Simulation summary

LDA run on Sr2Si5N8 [Pmn21] finished: formation enthalpy = -1.53 eV atom⁻¹
HSE06+D3 run on eta′-Cu₆Sn₅ finished: formation enthalpy = -0.06 eV atom⁻¹ [measured: formation enthalpy = -77.4 kJ/mol (η', 298 K)]
PBE+U run on monoclinic LaVO₄ finished: formation enthalpy = -3.17 eV atom⁻¹
rev-vdW-DF2 run on LiH [#225] finished: formation enthalpy = -0.47 eV atom⁻¹ [measured: formation enthalpy = -90.54 kJ/mol (powder, 298.15 K, National Bureau of Standards evaluation of thermochemical measurements)]
PBE run on RbCuZrS₃ [#63] finished: formation enthalpy = -1.29 eV atom⁻¹
r2SCAN0 run on Zn3P2S8 [P-4n2] finished: formation enthalpy = -0.65 eV atom⁻¹
PBE0 run on Ruddlesden-Popper Ba₂ZrS₄ finished: formation enthalpy = -2.15 eV atom⁻¹
B3LYP run on HoAu₃ [#59] finished: formation enthalpy = -0.80 eV atom⁻¹